DFT results

LDA run on Ba3CaO4 (Pm-3m) finished: mean atomic volume = 18.7 Å³ per atom
PBEsol run on TaNbO5 (Cm) finished: mean atomic volume = 17.7 Å³ per atom
r²SCAN+rVV10 run on galena (lead(II) sulfide) (Fm-3m, cubic) finished: mean atomic volume = 26.3 Å³ per atom [lab value: volume = 25.91 Å³/atom (150 K, diffraction)]
r²SCAN run on Cs₂SCl₄Br₂ (I4/mmm, tetragonal) finished: mean atomic volume = 31.9 Å³ per atom
PBEsol run on RuCu6Ni2 (Immm) finished: mean atomic volume = 11.4 Å³ per atom
SevenNet-0 (machine-learned potential) run on Ag₂Pd₃ (Fmmm, orthorhombic) finished: mean atomic volume = 16.4 Å³ per atom
SCAN run on BaPt (P63/mmc) finished: mean atomic volume = 30.3 Å³ per atom [lab value: volume = 30.01 Å³/atom (293 K, diffraction)]
MEAM (force field) run on Co₆Cu (C2/m, monoclinic) finished: mean atomic volume = 11.2 Å³ per atom
PET-OMat-S (machine-learned potential) run on InGaAl₂S₆ (R3, rhombohedral) finished: mean atomic volume = 19.0 Å³ per atom
PET-OMAD-S (machine-learned potential) run on W₄Mo₃ (C2/m, monoclinic) finished: mean atomic volume = 15.6 Å³ per atom
r²SCAN run on Zr₆IrCu₅ (Cmmm, orthorhombic) finished: mean atomic volume = 17.4 Å³ per atom
HISS+SOC run on SnZnHg₂S₄ (P-42m, tetragonal) finished: mean atomic volume = 25.4 Å³ per atom
HSE06 run on Pd₄Ni₄Sn₃Ge (Cm, monoclinic) (remark: doubtful: it relaxed to a cell whose proportions differ from the given one's by over 8%) finished: mean atomic volume = 15.2 Å³ per atom
r²SCAN+rVV10 run on LiNi₂Cu₉ (P-3m1, trigonal) finished: mean atomic volume = 11.1 Å³ per atom
MACE-MPA-0 (machine-learned potential) run on Na3Ba3PBi2 (P-62m) finished: mean atomic volume = 34.5 Å³ per atom
SevenNet-l3i5 (machine-learned potential) run on HfCrSi (Pnma, orthorhombic) finished: mean atomic volume = 15.3 Å³ per atom